A nanosheet of monoclinic Sb$_{4}$Se$_{3}$Te$_{3}$ (space group Pm, #6) (layer number N = 1) was studied in PBE+D3(BJ), where its formation energy equals -0.08 eV/atom.
A nanosheet of delta-gallium selenide (2L) was studied in HSE06@PBE, where its calculated smallest direct gap equals 2.274 eV. Experimentally, GaSe (P63mc) has a band gap of 2.3 eV (film, 3 layers, 77 K, scanning tunnelling spectroscopy).
Within r²SCAN, substitutional bismuth on the tin site (Bi$_{Sn}$) in a sheet of TiSnS$_{2}$Se$_{2}$ (16.7% Bi-doped) (remark: doubtful) is found to have a work function of 6.15 eV.
The (001) facet of tetragonal Ru$_{2}$Al$_{3}$ (space group I4/mmm, #139) (thickness t = 14.3 Å) was studied in MACE-MPA-0 (machine-learned potential), where its surface energy equals 1.45 J/m2.
Within GGA-PBEsol, Pd2As3P (space group P1) is found to have a volume of 18.7 Å³/atom.
Within HSE, PbCd4S5 (space group C2/m) is found to have a calculated widest gap near the Fermi level of 1.330 eV and a calculated gap between filled and empty levels of 1.330 eV.
Within PET-OMat-S+D3(BJ) (machine-learned potential), a neutral Ge vacancy in GeSiO4 (space group I41md) (48-atom cell, from the pure elements) is found to have a formation energy of 11.48 eV.
fcc indium was studied in PET-OMAD-S (machine-learned potential), where its volume equals 25.6 Å³/atom. Experimentally, In (I4/mmm) has a volume of 26.02 Å³/atom (diffraction).